Benchmark for Hf3Te2 (I4/mmm)

Lattice constant a
- calculated, r2SCAN+D3(BJ): 3.682 Å
- calculated, r2SCAN+rVV10: 3.682 Å
- calculated, rVV10: 3.724 Å
- measured: 3.684 Å (cell quoted from ICSD entry 75936)

Lattice constant c
- calculated, r2SCAN+rVV10: 18.24 Å
- calculated, r2SCAN+D3(BJ): 18.21 Å
- calculated, rVV10: 18.48 Å
- measured: 17.901 Å (cell quoted from ICSD entry 75936)